Simulation summary

Compound; Space group; Case; Method; Remark; Highest zone-center phonon frequency [cm-1]; observed
CoN; F-43m; at 3 GPa; AM05; without LO-TO splitting; 656; -
rhombohedral In2Al2As3Sb; R3m, No. 160; +2% strain applied along the [1-100] axis; SG4; without LO-TO splitting; 344; -
SiPtO4; I41md; -; PBEsol; without LO-TO splitting; 893; -
In2Ga2As3Sb; P3m1; +1.6% uniaxial strain along [1-100], other dimensions held; PBEsol; without LO-TO splitting; 242; -
orthorhombic sodium oxide NaO; Immm, No. 71; -; PBEsol; without LO-TO splitting; 865; NaO (P-62m): highest zone-centre phonon 794 cm⁻¹ (powder, Raman)
LaH2I; P-3m1; -; vdW-DF3-opt2; without LO-TO splitting; 1048; -
NbSe; P63/mmc; -; HSE06; without LO-TO splitting; 244; -
Sc5Ga3N8; P4mm; -; PBEsol; without LO-TO splitting; 713; -
orthorhombic indium gallium aluminum arsenide In2Ga3AlAs6; Pmm2, No. 25; -; PBEsol; without LO-TO splitting; 358; -
trigonal PbZrP2O8; P-3m1, No. 164; -; HSE06; without LO-TO splitting; 1217; -
rhombohedral MgGeSe2; R-3m, No. 166; -; PBEsol; without LO-TO splitting; 246; -
tetradymite (Bi2Te2S); R-3m; +3.6% shear strain between [11-20] and [0001]; BEEF-vdW; without LO-TO splitting; 191; -
NiAs-type BaO; P63/mmc; +2.4% uniaxial strain along [1-100], other dimensions held; rigid-ion Morse (force field); without LO-TO splitting; 453; unstrained BaO (Fm-3m): highest zone-centre phonon 146 cm⁻¹ (infrared TO mode)
zircon-type LuPO4; I41/amd; +1.5% uniaxial strain along [001]; PBEsol; without LO-TO splitting; 1040; unstrained LuPO4 (I41/amd): highest zone-centre phonon 1069 cm⁻¹ (single crystal, polarized micro-Raman at room temperature)
BaSr2Zn; P4mm; -; PET-OMAD-S (machine-learned potential); without LO-TO splitting; 106; -
TiHfZr2; P4/mmm; -; PET-OMat-S (machine-learned potential); without LO-TO splitting; 171; -
tetragonal Be2SSe; P-4m2, No. 115; (100) in-plane biaxial strain of +2%; r2SCAN; without LO-TO splitting; 616; -
orthorhombic RuIr3 intermetallic; Pmmm, No. 47; -; r2SCAN; without LO-TO splitting; 211; -
hexagonal cesium silver telluride Cs3AgTe; P63/m, No. 176; -1.5% uniaxial deformation along [0001], cell otherwise fixed; r2SCAN; without LO-TO splitting; 157; -
orthorhombic TaPd5 intermetallic; Cmmm, No. 65; -; MACE-MPA-0 (machine-learned potential); without LO-TO splitting; 202; -
tetragonal Ca4S3Se; P4/mmm, No. 123; -; r2SCAN; without LO-TO splitting; 286; -
orthorhombic SrPb2SiCl2; Immm, No. 71; -; rVV10; without LO-TO splitting; 250; -
tetragonal TiPtNiZn intermetallic; I-4m2, No. 119; -2.25% uniaxial deformation along [100], cell otherwise fixed; r2SCAN; without LO-TO splitting; 292; -
rhombohedral magnesium tin fluoride MgSnF6; R-3, No. 148; -; r2SCAN; without LO-TO splitting; 628; -